DFT results

CdPb3Se4 (R-3m), Bi_Pb center (site 1 of 2), 1 in every 12 substituted by GGA-PBEsol (remark: doubtful) -> substitution energy 0.7 eV
Pb3SiSn4 (Cm) by GGA-PBEsol -> average distance from Si to its 4 nearest neighbors 2.705 Å, average distance from Pb to its 4 nearest neighbors 2.851 Å
Si2GeN4 (P21/m), Se_N center (site 3 of 4), 1 in every 16 substituted by GGA-PBE -> a 7.703 Å, b 2.981 Å, lattice parameter c 8.041 Å, average distance from the impurity site to the 3 nearest atoms 2.421 Å, change in cell volume per atom 2.137 %
TiAl2 (P21/m) by GGA-PBEsol -> volume 16 Å³ per atom; vs experiment: TiAl2 (Cmmm): volume 16.09 Å³/atom (diffraction)